C8H6N2O4 (C2221): calculated and measured properties

### Volume
| source | value | notes |
|---|---|---|
| r2SCAN+rVV10 | 9.31 Å³/atom | calculated |
| lab | 9.83 Å³/atom | 294 K, diffraction |